GST124 (GeSb$_{2}$Te$_{4}$) in R$\bar{3}$m, (10$\bar{1}$1) surface, 11.0 Å film by PBE => computed band gap 0.0 eV
In$_{6}$Te$_{2}$Se$_{3}$S in Cm by PBE+D3 => computed band gap 0.5 eV
RuIrCo(11$\bar{2}$0) surface in P3m1, 3.9 Å film by LDA => computed band gap 0.0 eV
antimony (Sb), thin (0001)-oriented layer, about 7 Å thick, with As for the outermost Sb by LDA+SOC => computed band gap 0.0 eV
SnGeSe2 in Pmc21, sheet, 1 layer by HSE06@PBE => computed band gap 1.5 eV
TiSnSe$_{4}$ in P2$_{1}$/m, freestanding sheet, 2 layers by PBE+D3(BJ) (remark: doubtful: the gap is so narrow that the bands may be crossed or inverted) => computed band gap 0.1 eV
fluorite-type strontium fluoride by PW91 => computed band gap 6.8 eV
GeSi$_{2}$ in P3m1 by r2SCAN+rVV10 => computed band gap 0.7 eV
cesium hexabromoplatinate (Cs$_{2}$PtBr$_{6}$), thin (110)-oriented layer, about 8 Å thick by HSE06 => computed band gap 2.8 eV
aluminum antimonide (AlSb), (110) surface, 6.6 Å film by HSE06@PBE => computed band gap 0.6 eV [experiment: bulk AlSb (F-43m): band gap 1.6 eV (300 K)]
HfSnO$_{4}$ in P2$_{1}$/m by LDA => computed band gap 2.8 eV
ordered Sc$_{0.6}$In$_{0.4}$N(110) surface in I4/mmm, 9.1 Å film by PBE => computed band gap 1.1 eV
MgCdTe2 in P3m1 by HSE06@PBE => computed band gap 1.9 eV
Li2HfO3 in C2/c, (010) surface, 4.5 Å film by PBEsol => computed band gap 2.2 eV
rock-salt strontium sulfide in Fm$\bar{3}$m by PBEsol => computed band gap 2.4 eV [experiment: band gap 4.1 eV]
clinoenstatite-type magnesium metagermanate(001) surface, 7.6 Å film by PBEsol => computed band gap 1.9 eV [experiment: bulk MgGeO3 (Pbca): optical gap 5.68 eV (polycrystal, 295 K, diffuse reflectance)]